PBE run on AgSn (P63/mmc) finished: density of states within about 0.2 eV of the Fermi level = 0.374 states/eV per atom, mean Fermi velocity = 11.09 10⁵ m/s
PBEsol run on ZrNb6N7 (R-3m) finished: formation energy = -1.3 eV/atom
LDA run on Ca2AuInO4 (P4/mmm) finished: density of states within about 0.2 eV of the Fermi level = 0.147 states/eV per atom
PBE run on Ta2O5 (C2/m), (100)-plane biaxial strain: +2% finished: computed smallest direct gap = 3.296 eV; vs experiment: unstrained Ta2O5 (Amm2): band gap = 4.0 eV (powder, diffuse reflectance)
PBE run on VFe2Rh (R-3m) finished: largest spin moment on one atom = 0.970 μB
LDA run on Mo2SSe3, 2D slab, strained -1.6% along both in-plane axes (remark: doubtful) finished: ionization energy = 5.9 eV
PBEsol run on wurtzite InP (P63mc) finished: elastic constant C33 = 130.1 GPa, elastic constant C44 = 26.54 GPa, Poisson's ratio (Hill average) = 0.293, Vickers hardness (empirical estimate) = 4.827 GPa, longitudinal speed of sound in a polycrystal = 4.785 km/s, transverse speed of sound in a polycrystal = 2.589 km/s; vs experiment: InP (F-43m): Poisson's ratio = 0.36, longitudinal speed of sound = 5.16 km/s; InP (zinc blende, F-43m): microindentation hardness = 430 kgf/mm² (20 g load, PMT-3 microhardness tester); InP (zincblende, F-43m): transverse speed of sound = 3.103 km/s (300 K, one of two shear modes)
PBE run on SnSi7Ge8 (Cm), (100)-plane biaxial strain: -2.4% finished: mean in-plane stress, positive in tension = -4.527 GPa
PET-MAD-S 1.6 (machine-learned potential) run on Cd2HgSTe2 (P3m1) finished: formation energy = -0.5 eV/atom
PBE run on Tl2TaNbO6 (P4/mmm), +2% uniaxial strain along [110] (remark: doubtful: it includes the strain energy of another functional's geometry) finished: energy relative to the unstrained cell = 0.039 meV/atom
r2SCAN run on Sn3Si (P3m1) finished: volume = 31 Å³/atom
rev-vdW-DF2 run on PbCdO2 (P4mm) finished: density = 8.185 g/cm³, mean distance to the nearest neighbour = 2.266 Å, lattice constant a = 4.263 Å, lattice constant c = 3.926 Å, mean distance from the Cd site to its 4 nearest neighbours = 2.219 Å
SCAN run on CdO, sheet finished: ionization energy = 4.4 eV
SCAN run on Ta2TiCN2 (Cm) (remark: doubtful: it includes the strain energy of another functional's geometry) finished: formation energy = -1.0 eV/atom
optB88-vdW run on CsTiTeSe (Pmm2) finished: net magnetic moment = 0.3 μB/atom
PBE run on HfNbO4 (P-4m2), ε_biax = +2% in the (001) plane, all other strains zero (remark: doubtful: the average over energy may be far from the value at the Fermi level itself, and can even change the other way) finished: density of states within about 0.2 eV of the Fermi level = 0.659 states/eV per atom
PBEsol run on LaNi4Cu (P-6m2), under uniaxial strain of +0.5% in the [0001] direction finished: mean transverse strain = -0.153 %
PET-OMat-S (machine-learned potential) run on L12 Ni3Ge (Pm-3m) (remark: without LO-TO splitting) finished: highest zone-center phonon frequency = 287 cm-1
LDA run on AgS (C2/c) finished: volume = 18 Å³/atom
rSCAN run on Si (I4/mmm) finished: density of states within about 0.2 eV of the Fermi level = 0.371 states/eV per atom, mean Fermi velocity = 18.50 10⁵ m/s, energy relative to the β-tin structure = 249.2 meV/atom
GFN1-xTB (tight binding) run on LiMo3Se6 (P-3m1) (remark: doubtful: it relaxed to a cell whose proportions differ from the given one's by over 8%) finished: elastic constant C33 = 103.0 GPa, elastic constant C44 = 18.02 GPa
PET-OMat-S (machine-learned potential) run on GeSi3 (R3m), +2% biaxial strain in the (0001) plane, other dimensions held finished: lowest optical phonon at the zone centre (negative if imaginary) = 99.33 cm⁻¹
SevenNet-0 (machine-learned potential) run on ZrVSe4 (Pc), (001)-plane biaxial strain: -2.4% finished: volume = 21 Å³/atom
r2SCAN run on Ge2Si (I-4m2), (110)-plane biaxial strain: +1% finished: hole mass (harmonic mean over directions) = 0.118 m_e, energy relative to the unstrained cell = 1.856 meV/atom, mean in-plane stress, positive in tension = 1.504 GPa